TaS2, neutral S vacancy in a sheet, under +4% of biaxial strain in its plane, 36-atom cell, S-rich | PBEsol (remark: doubtful: it includes the strain energy of another functional's geometry) | formation energy 1.22 eV
tetragonal ordered Ta0.75Nb0.25C (space group #123), neutral carbon vacancy (next to 6 Ta), pure-element reservoirs, 32-atom supercell | PBE | formation energy 0.71 eV
ferroelectric LiTaO3 (space group #161), (11-20)-oriented surface, 7.8 Å thick film | PBE | electron affinity 3.86 eV
cubic diamond (C), (111)-oriented surface, 4.1-Å-thick slab passivated with hydrogen | r2SCAN | calculated band gap 3.48 eV [experiment: C (diamond, Fd-3m): band gap = 5.47 eV (undoped)]
GeSi5 (space group C2/m), Bi substituting for Ge, 1 in 6 | optB86b-vdW (remark: doubtful: it includes the strain energy of another functional's geometry) | substitution energy 1.51 eV
orthorhombic ordered ZrSn0.5Ge0.5O4 (space group #71) | SevenNet-l3i5 (machine-learned potential) | elastic Debye temperature 563.9 K
Sb2Te2S, sheet | LDA | electron affinity 4.64 eV
BN (space group Fmm2), C substituting for N, under +0.75% of biaxial strain in the (010) plane, 1 in 12 | HSE06@PBE | calculated widest gap near the Fermi level 2.010 eV | calculated gap between filled and empty levels 1.405 eV | net spin moment of the cell 1 μB | largest spin moment on one atom 0.180 μB [experiment: undoped BN (phase not stated): band gap = 6.4 eV (300 K, indirect)]
orthorhombic W2Mo (space group #65), (100)-oriented surface, 9.0 Å thick film | PET-MAD-S 1.6 (machine-learned potential) | surface energy 3.36 J/m²
GaAl3As2SbP (space group Pm) | PBEsol | hole mass (harmonic mean over directions) 0.174 m_e | shear modulus (Hill average) 38.32 GPa | Young's modulus (Hill average) 97.06 GPa | highest zone-centre vibration of the computed cell 388.0 cm⁻¹ | energy of mixing from GaAl3As2Sb2 and GaAl3As2P2 in the Pm structure 11.76 meV/atom | Poisson's ratio (Hill average) 0.266
γ-Ge3N4 (space group #227), indium incorporated on the germanium sublattice (4-fold site), 1/12 substitution | LDA (remark: doubtful: the moment doesn't fit the electron count, so bands are partly filled on this k-mesh) | calculated widest gap near the Fermi level 1.483 eV | calculated gap between filled and empty levels 0.000 eV
Si3As3N (space group P63/m), (0001) surface, 3.8 Å film | HSE06@PBE | calculated smallest direct gap 2.935 eV
MoAlB MAB phase (space group Cmcm), (001) surface, 6.2 Å film | PBEsol | density of states within about 0.2 eV of the Fermi level 0.677 states/eV per atom
trigonal PdCo2Si6 (space group #164), (10-10)-oriented surface, 13.1 Å thick film | r2SCAN | density of states within about 0.2 eV of the Fermi level 0.323 states/eV per atom
tetragonal TaSi2 (space group #139) | SevenNet-0 (machine-learned potential) | formation energy -0.33 eV per atom [experiment: TaSi2 (P6222): formation enthalpy = -27.9 kcal/mol (298 K)]
CuPt-ordered InSb0.5As0.5 | LDA | calculated band gap 0.00 eV [experiment: InSb0.5As0.5 (alloy, zinc blende, F-43m): band gap = 0.11 eV (film, 5 K, magneto-infrared transmission)]
monoclinic ZrPtSb2Br2 (space group #6), 2D sheet, 2 ML | rVV10 (remark: doubtful: the cells may differ in a second way, such as a distortion that only some of them made, so their differences needn't come from the stated change) | work function 4.85 eV
Hf4CN3 (space group R-3m), neutral Hf vacancy (next to 3 C and 3 N), 32-atom cell, from the pure elements | PET-OMAD-S (machine-learned potential) | formation energy 5.07 eV
monoclinic ordered Hf0.5Zr0.5S0.5Se1.5 (space group #6), 2D sheet, 2 ML | HSE06@PBE | ionization potential 6.07 eV
monoclinic ordered In0.5Ga0.5Sb (space group #8) | PBEsol+D3(BJ) (remark: doubtful: it includes the strain energy of another functional's geometry) | formation energy -0.01 eV per atom
anatase HfO2 (space group I41/amd), (001) surface, 5.2 Å film | PBEsol | mean distance to the nearest neighbour 2.049 Å | distance between the film's outermost nuclei 3.633 Å | shortest distance between two atoms 2.040 Å
wurtzite CdO, (11-20)-oriented surface, 7.3 Å thick film | PBEsol | electron affinity 5.28 eV
monoclinic Ta3Ge5Si (space group #5), neutral tantalum vacancy (next to 9 Ge and 1 Si), pure-element reservoirs, 27-atom supercell | r2SCAN+D3(BJ) (remark: doubtful: it includes the strain energy of another functional's geometry) | formation energy 2.82 eV
hexagonal ordered Na0.75Li0.25S (space group #187) | PBEsol | mean electron effective mass 0.41 electron masses
tetragonal Zr2PdZn (space group #123), (110)-oriented surface, 4.8 Å thick film | PBEsol | work function 4.41 eV
LiCdGa2 (space group P2/m) | PBEsol | density of states within about 0.4 eV of the Fermi level 0.328 states/eV per atom
orthorhombic HfTa3Si4 (space group #25) | LDA (VWN) | density of states within about 0.4 eV of the Fermi level 0.490 states/eV per atom
monoclinic PbGeAs2 (space group #8), 2D sheet, 1-layer slab | LDA (remark: doubtful) | ionization potential 5.08 eV
tetragonal SnO2 (space group #137), (100)-oriented surface, 7.2 Å thick film | LDA | electron affinity 6.80 eV [experiment: SnO2 (rutile, P42/mnm): electron affinity = 4.5 eV (approximate, from conduction band minimum versus vacuum)]
Cs2PtBr6, slab cut parallel to the (110) plane, ca. 8 Å thick | WC | electron affinity 4.72 eV
monoclinic YSc2AlN4 (space group #8) | PBEsol | bulk modulus 184 GPa
orthorhombic HfMoAs2 (space group #44) | PET-OMAD-S (machine-learned potential) | shear modulus (Hill average) 85.66 GPa | Young's modulus (Hill average) 217.9 GPa | Poisson's ratio (Hill average) 0.272 | longitudinal speed of sound in a polycrystal 5.191 km/s | transverse speed of sound in a polycrystal 2.906 km/s | elastic Debye temperature 371.9 K